First-principles data

AlB$_3$P$_2$Sb$_2$ in P3m1, No. 156 by DFT-PBEsol → formation enthalpy 0.1 eV atom⁻¹
AuBaGeIn$_2$ in I4mm, No. 107 by DFT-r2SCAN → formation enthalpy -0.6 eV atom⁻¹
Nb$_5$Ru$_2$Ta in I4/mmm, No. 139 by DFT-r2SCAN → formation enthalpy -0.2 eV atom⁻¹
PNO in I212121 by DFT (LDA) → formation enthalpy -1.5 eV atom⁻¹ [experiment: PNO (alloy, I-42d): formation enthalpy -371.7 kJ/mol (298 K, high-temperature solution calorimetry in sodium molybdate melt)]
As$_2$CdIn in P2/m, No. 10 by DFT-HSE06 → formation enthalpy 0.0 eV atom⁻¹
CSi$_4$Sn in Imm2, No. 44 by LDA+SOC (remark: doubtful: it includes the strain energy of another functional's geometry) → formation enthalpy 0.4 eV atom⁻¹
IrPtTi in P6$_3$/mmc, No. 194 by optB88-vdW (remark: doubtful: it includes the strain energy of another functional's geometry) → formation enthalpy -0.8 eV atom⁻¹
Si2CGe in P3m1 by PBEsol+D3(BJ) (remark: doubtful: it includes the strain energy of another functional's geometry) → formation enthalpy 0.3 eV atom⁻¹
CaBePH in P3m1 by DFT-PBEsol → formation enthalpy -0.8 eV atom⁻¹
HfWIn4 in F-43m by PET-OMat-S (machine-learned potential) → formation enthalpy 0.7 eV atom⁻¹
AgAlCaMgS$_4$ in I-4, No. 82 by DFT-r2SCAN → formation enthalpy -1.4 eV atom⁻¹
BaCuScTe$_3$ in P2$_1$/m, No. 11 by DFT-r2SCAN → formation enthalpy -1.4 eV atom⁻¹
LaZrBi in P4/nmm by MACE-MPA-0 (machine-learned potential) → formation enthalpy -0.6 eV atom⁻¹
ordered Zn0.75Cd0.25S0.25Se0.25Te0.5 in Cm by PET-MAD-S 1.6 (machine-learned potential) → formation enthalpy -0.7 eV atom⁻¹
CNTa$_2$Zr$_2$ in P3m1, No. 156 by PET-OMAD-S (machine-learned potential) → formation enthalpy -0.9 eV atom⁻¹
RbCdAsF6 in P312 by TM (remark: doubtful: it includes the strain energy of another functional's geometry) → formation enthalpy -2.3 eV atom⁻¹